Computed values

Calculations on YScN2 [#166] with HSE12 yield a computed electronic band gap of 1.27 eV.
With HSE, we obtain for Au4Ag3Al [P4/mmm] a computed electronic band gap of 0.00 eV.
Calculations on the (001) Ca2NF surface [#227] (7.4-Å-thick slab) with HSE yield a computed electronic band gap of 2.02 eV.
Calculations on MoSeTe [#44] with HISS yield a computed electronic band gap of 1.28 eV.
Calculations on the (100) surface of In2AlAsSb2 [I-4m2] (6.6 Å film) with r²SCAN+rVV10 yield a computed electronic band gap of 0.31 eV.
With HSE, we obtain for LaTeCl [#129] a computed electronic band gap of 1.09 eV.
With sX-LDA, we obtain for the (100) In2BP3 surface [#119] (7.5-Å-thick slab) a computed electronic band gap of 0.19 eV.
With HSE, we obtain for LiCu2TaSe2S2 [#3] a computed electronic band gap of 2.67 eV.
Calculations on the (100) CdC4N2H4Cl2 surface [#12] (17.3-Å-thick slab) with GGA-PBEsol yield a computed electronic band gap of 2.32 eV.
Calculations on the (100) surface of TiNbMo4 [Cmmm] (8.9 Å film) with HSE yield a computed electronic band gap of 0.00 eV.
Calculations on YSc5S6 [#12] with GGA-PBEsol yield a computed electronic band gap of 0.00 eV.
Calculations on TeS [#5] with B3LYP yield a computed electronic band gap of 1.68 eV.
Calculations on the (11-20) LiAuC2 surface [#187] (16.9-Å-thick slab) with r²SCAN yield a computed electronic band gap of 1.24 eV.
With HSE, we obtain for a (100) surface slab of Fe2Pt2Ni5 (thickness ≈ 12 Å, indices referred to the ordered cell, Pd substituted for the outermost Ni) a computed electronic band gap of 0.00 eV.
Calculations on a (100) surface slab of NiHfAs2 (approximately 10 Å thick, indexed in the unit cell of the ordered structure) with DFT-LDA yield a computed electronic band gap of 0.00 eV.
Calculations on the (110) full-Heusler MnCu2In surface (4.3-Å-thick slab) with r²SCAN yield a computed electronic band gap of 0.00 eV.
With HSE03, we obtain for the (11-20) InAl3As2Sb2 surface [#156] (10.6-Å-thick slab) a computed electronic band gap of 1.28 eV.
Calculations on Nb3W3Mo2 [Immm] with GGA-PBEsol yield a computed electronic band gap of 0.00 eV.
Calculations on the (001) surface of CrAsTe [P213] (6.3 Å film) with HISS (remark: doubtful: the k-points may have missed a band edge, or a crossing of bands) yield a computed electronic band gap of 0.89 eV.
Calculations on the (001) surface of Li2O [P42/mnm] (10.7 Å film) with optB88-vdW yield a computed electronic band gap of 2.97 eV. Experiment gives bulk Li2O (Fm-3m) a band gap of 8.0 eV.
Calculations on MnFeB2 [#38] with HISS yield a computed electronic band gap of 0.00 eV.
With HSE, we obtain for the (10-10) surface of SrPd2In [P63/mmc] (7.9 Å film) a computed electronic band gap of 0.00 eV.
With HSE, we obtain for a (100) surface slab of SrInN (thickness ≈ 10 Å, indices referred to the ordered cell, Li substituted for the outermost In) (remark: doubtful: the run may have ended in a false, metastable or unconverged electronic or spin state) a computed electronic band gap of 0.00 eV.
With HSE, we obtain for the (010) CdSbO2Cl surface [#11] (10.0-Å-thick slab) a computed electronic band gap of 3.59 eV.
With r²SCAN, we obtain for Ru5Ge [#10] a computed electronic band gap of 0.00 eV.
With HSE06+D3, we obtain for Hf2S3Te [#6] a computed electronic band gap of 0.41 eV.
With optB86b-vdW, we obtain for BaAg2GeS4 [#23] a computed electronic band gap of 0.60 eV. Experiment gives BaAg2GeS4 (I-42m) a band gap of 2.02 eV (powder, UV-Vis-NIR diffuse reflectance).
Calculations on BaMoFeP2 [#119] with PBEsol+DMFT yield a computed electronic band gap of 0.00 eV.
With HISS, we obtain for the (100) surface of EuAu2Ge2 [I4/mmm] (6.6 Å film) a computed electronic band gap of 0.00 eV.
With HISS, we obtain for the (100) surface of Al3B2As5 [Imm2] (3.7 Å film) a computed electronic band gap of 2.51 eV.
Calculations on Ag2HgGeS3Te [#8] with HISS yield a computed electronic band gap of 1.22 eV.
Calculations on In2Ga2TeSe2S [#6] with PBEsol+D3(BJ) yield a computed electronic band gap of 0.46 eV.